First-principles data

Ag$_2$Cu$_3$AuSn$_2$ in Pm, monoclinic (under biaxial strain of +1% in the (001) plane) was studied in CHGNet 0.3.0 (machine-learned potential) (remark: doubtful: it relaxed to a cell whose proportions differ from the given one's by over 8%), where its atomic volume equals 17.4 Å³ per atom.
Mg$_3$Mn$_4$O$_7$ in Immm, orthorhombic (under biaxial strain of -2.4% in the (100) plane) was studied in PBEsol, where its maximum first-shell Mg–neighbour separation r$_{max}$ equals 2.170 Å and its strain component in the direction normal to (100) equals 1.772 %.
tungstia in Cmcm, orthorhombic (under uniaxial strain of -1% in the [100] direction) was studied in PBE (remark: doubtful), where its computed direct band gap equals 1.589 eV. Experiment gives unstrained WO3 (P21/c) a smallest direct gap of 3.5 eV (direct optical gap, photoelectrochemical).
Within rev-vdW-DF2, PbCdSe2 in P-6m2 (on the lattice of PbZnSe2) is found to have a mean nearest-neighbour (NN) spacing of 2.673 Å and an average distance from the Cd site to its 3 nearest neighbors of 2.560 Å.
hcp Ge in P63/mmc was studied in r²SCAN, where its lowest zone-center optical phonon frequency (negative if imaginary) equals -38.27 1/cm.
Within PET-OMAD-S (machine-learned potential), PtAuSn$_8$ in C222, orthorhombic (remark: without LO-TO splitting) is found to have a highest-frequency Γ mode without LO–TO splitting of 150 1/cm.
AlB$_2$N$_3$ in C2/m, monoclinic (pressure: 0.5 GPa) was studied in r2SCAN+rVV10, where its computed VBM–CBM gap equals 3.43 eV.
Within PBE, InAlGaSb3 in Cm is found to have an atomic volume of 32.2 Å³ per atom.
Within PET-OMat-S (machine-learned potential), ZrTi3Si8 in C222 (-1% uniaxial strain along [100]) is found to have an atomic volume of 14.7 Å³ per atom.
Within PBEsol, CsKNiF$_6$ in F$\bar{4}$3m, cubic (remark: without LO-TO splitting) is found to have a highest-frequency Γ mode without LO–TO splitting of 634 1/cm.
Within MACE-MPA-0 (machine-learned potential), Fe$_5$Co$_3$Pt$_2$ in P4/mmm, tetragonal (remark: without LO-TO splitting) is found to have a highest-frequency Γ mode without LO–TO splitting of 256 1/cm.
Within SCAN, HfTiSiGe in Pmm2, orthorhombic is found to have a DOS near E$_F$ (about ±0.2 eV) of 0.460 states/eV per atom.
Within LDA, Mo$_2$Se$_3$Te in Imm2, orthorhombic (under biaxial strain of -3% in the (010) plane) (remark: doubtful) is found to have an electron effective mass of 0.49 mₑ.
Within PBE, antifluorite dimagnesium plumbide (under uniaxial strain of -1.5% in the [001] direction) is found to have a DOS near E$_F$ (about ±0.2 eV) of 0.101 states/eV per atom, a strain energy E$_s$ of 0.859 meV/atom and a uniaxial stress σ (positive in tension) of -0.673 GPa.
Ca$_4$CI$_4$ in I4/mmm, tetragonal (pressure: 4.5 GPa) was studied in r²SCAN, where its atomic volume equals 27.0 Å³ per atom.
HfN in P63/mmc was studied in r²SCAN, where its D(E$_F$) equals 0.262 states/eV per atom.
In$_2$Cu in Fm$\bar{3}$m, cubic (pressure: 20 GPa, input structure: I4/mmm) was studied in PBE+D3(BJ), where its atomic volume equals 17.4 Å³ per atom.
Within HSE06, ScAlN$_2$ in P3m1, trigonal is found to have a computed direct band gap of 4.528 eV.
Within LDA, CdI2-type stannic selenide is found to have an atomic volume of 24.7 Å³ per atom. In experiments on it, the volume is 25.74 Å³/atom (diffraction).
moncheite (platinum ditelluride) (pressure: 4.5 GPa) was studied in PBE+D3(BJ), where its atomic volume equals 22.8 Å³ per atom. Measurements on PtTe2 (P-3m1) at ambient pressure find a volume of 24.43 Å³/atom (diffraction).
Within SevenNet-l3i5 (machine-learned potential), Li$_3$Ag$_3$I$_5$Br in P3m1, trigonal (remark: without LO-TO splitting) is found to have a highest-frequency Γ mode without LO–TO splitting of 267 1/cm.
1T-tantalum disulphide was studied in PBE+D3(BJ), where its atomic volume equals 18.5 Å³ per atom. As measured, TaS2 (Fmm2) has a volume of 35.06 Å³/atom (diffraction).
Within PBEsol+U, Sn2HfTiO6 in P4/mmm is found to have a computed VBM–CBM gap of 1.46 eV.
Within MACE-MPA-0 (machine-learned potential), MnFePdNi$_5$ in Amm2, orthorhombic (under uniaxial strain of -3.6% in the [010] direction) is found to have an atomic volume of 11.9 Å³ per atom.